DFT results

## WMoS3Te [P3m1, trigonal], V_S^{0} center (site 5 of 6), simulation box of 36 atoms
PBE+D3(BJ) results
total magnetic moment per cell: 0.070 Bohr magnetons
highest spin moment of any atom: 0.018 Bohr magnetons

## AgAlSSe [Cc], (010) surface, 12.2 Å film
DFT (LDA) results
theoretical bandgap: 1.64 eV

## MgZn4S5, (11-20)-oriented film, ~8 Å thick, indexed on the ordered crystal's axes
DFT-r2SCAN results
ionization energy: 6.45 eV

## Bi3SbSe2Te4 [Cm], sheet, 1 layer
PBE+D3(BJ) results
formation energy: -0.15 eV per atom

## Al3N2P [P3m1], neutral N vacancy (site 1 of 4), 36-atom cell
DFT-PBE results
electronic density of states near the Fermi level (within about 0.4 eV): 0.148 states/eV per atom

## In2BAs3 [Cm, monoclinic]
DFT (LDA) results
theoretical bandgap: 0.00 eV

## rock-salt tantalum carbide [Fm-3m, cubic], (001) facet, 17.9-Å-thick slab
DFT-PBEsol results
work function Φ: 3.76 eV
experiment: work function = 4.3 eV ((001) face, experiment quoted from Aizawa)

## In5GaP6 [P-4m2, tetragonal], Ga_In^{0} center (site 1 of 3), simulation box of 24 atoms
DFT-PBEsol results
theoretical widest band gap in the vicinity of the Fermi level: 0.623 eV
theoretical energy gap between occupied and unoccupied states: 0.623 eV